Simulation summary

Task: estimate the DFT (r2SCAN) result for monoclinic Ba6Ga2O (P2_1/c).
Answer: formation energy -0.83 eV per atom

Q: What does ensemble Monte Carlo (on r2SCAN's valleys corrected by HSE06) give for tetragonal MgBeSn2P4 (I-4)?
A: The fall of the electrons' velocity between the field of its maximum and twice that field is 4 %, the maximum drift velocity of electrons is 0.835 10⁷ cm/s, the field at which electrons reach 90% of their maximum velocity is 27 kV/cm, the electron mobility along the field by Monte Carlo is 570 cm²/(V s), the mean energy of electrons at 100 kV/cm is 0.148 eV and the mean velocity of electrons over their first 50 nm at 100 kV/cm is 0.90 10⁷ cm/s.

Q: What does B3LYP give for tetragonal AgCd2AlO4 (I-42m)?
A: The static dielectric constant is 10.3.

Task: estimate the DFT (r2SCAN) result for orthorhombic MgHg2Se3 (Imm2).
Answer: density 6.46 g/cm³, energy above competing phases 17 meV/atom and cohesive energy 2.35 eV/atom

Q: What does DFT (r2SCAN) give for a (1 1 1)-oriented cubic TaMnCo4 surface (F-43m)?
A: The surface energy is 2.71 J/m².

Q: What does Boltzmann equation in r2SCAN, with Hg's mass set to 24.3 give for HgCdSeS (R3m) (temperature: 300, mass of: Hg, mass: 24.3)?
A: The mean width of the phonons, as a share of their frequency, at 300 K by the Boltzmann equation in r2SCAN, with one element's mass changed is 9.67 %.

Task: estimate the r2SCAN+rVV10 result for the (101) surface of CuBe2GaSe4 (I-4).
Answer: surface energy 0.89 J/m²

Task: estimate the hybrid DFT (HSE06) result for In4Sb2S9 (P21/m).
Answer: calculated band gap 1.50 eV

Task: estimate the HSEsol result for MgZn3Te4 (I-42m).
Answer: calculated band gap 2.38 eV
Measurements on MgZn3Te4 (alloy, F-43m) find a band gap of 2.4 eV (UV-vis-NIR transmittance).

Task: estimate the DFT (r2SCAN) result for orthorhombic KAgCd (Imma).
Answer: density 5.37 g/cm³, energy above competing phases 33 meV/atom, cohesive energy 1.63 eV/atom and states at Fermi level 0.26 per eV per atom

Q: What does Boltzmann equation in r2SCAN+rVV10 give for cinnabar-type HgSe?
A: The share of the lattice thermal conductivity that is tunnelling between modes at 300 K by the Boltzmann equation in r2SCAN is 14.41 %, the ratio of the best direction's lattice thermal conductivity to the worst's at 300 K by the Boltzmann equation in r2SCAN is 1.37, the lattice thermal conductivity in its worst direction at 300 K by the Boltzmann equation in r2SCAN is 0.58 W/(m K), the mean width of the phonons, as a share of their frequency, at 300 K by the Boltzmann equation in r2SCAN is 4.05 % and the mean lattice thermal conductivity at 300 K by the Boltzmann equation in r2SCAN is 0.66 W/(m K).
As measured, HgSe (F-43m) has a thermal conductivity of 0.01 W/(cm K), or 1 W/(m K) (300 K, lattice part).

Task: estimate the a photodiode's simulation (drift-diffusion, with HSE06's gap and AMSET on r2SCAN's bands) result for monoclinic Ge2WO5 (P2_1/c).
Answer: photodiode bandwidth 0.13 GHz, bandwidth-efficiency product 0.13 GHz, saturation current density 11.9 A/cm² and quantum efficiency at 248 nm 100 %